Within r²SCAN, Ni2Au3Zn2Ga [P4/nmm] is found to have a cell volume per atom of 14 A^3/atom.

PtSiS [Pca21] was studied in r²SCAN+rVV10, where its cell volume per atom equals 16 A^3/atom.

Cu2NiMn3O8 [P4332] was studied in r²SCAN+U, where its cell volume per atom equals 10 A^3/atom.

titanium dichloride [P63/mmc] was studied in HSE06+D3, where its cell volume per atom equals 20 A^3/atom.

Experimentally, Bi2O3 (P-421c) has a volume of 16.88 Å³/atom (diffraction). Within r²SCAN+rVV10, bismuth trioxide [Fd-3m] is found to have a cell volume per atom of 18 A^3/atom.

Within r²SCAN, Sm3Fe4Ge13 [P42/mmc] is found to have a cell volume per atom of 17 A^3/atom.

NiAl2SiO6 [R3] was studied in r²SCAN+U, where its cell volume per atom equals 9 A^3/atom.

In the lab, MgTe (P63mc) shows a volume of 33.00 Å³/atom (diffraction). Within HSEsol, MgTe [F-43m] is found to have a cell volume per atom of 33 A^3/atom.

Within HSE06+D3, Mg2AsCl [R-3m] is found to have a cell volume per atom of 25 A^3/atom.

Within r²SCAN, NaMgSbO4 [Pnma] is found to have a cell volume per atom of 11 A^3/atom.

Bi3CuO5 [P21/m] was studied in r²SCAN+U+rVV10, where its cell volume per atom equals 17 A^3/atom.

Within r²SCAN+rVV10, Ni7Ga16SeS32 [C2/m] is found to have a cell volume per atom of 20 A^3/atom.